- Hf3Ag (space group Pm-3m): r2SCAN (remark: without LO-TO splitting) highest-frequency Γ mode without LO–TO splitting 157 cm-1
- scheelite SrWO4 (space group I41/a), at a pressure of 6 GPa: PET-OMAD-S (machine-learned potential) (remark: without LO-TO splitting) highest-frequency Γ mode without LO–TO splitting 923 cm-1; vs observed: SrWO4 (I41/a) at ambient pressure: highest zone-centre phonon = 921 cm⁻¹ (room-temperature Raman scattering)
- B2NP (space group R3m), biaxially strained by +0.8% in the (11-20) plane: PBEsol (remark: without LO-TO splitting) highest-frequency Γ mode without LO–TO splitting 966 cm-1
- W2GeSiO8 (space group P3m1): MACE-MPA-0 (machine-learned potential) (remark: without LO-TO splitting) highest-frequency Γ mode without LO–TO splitting 1050 cm-1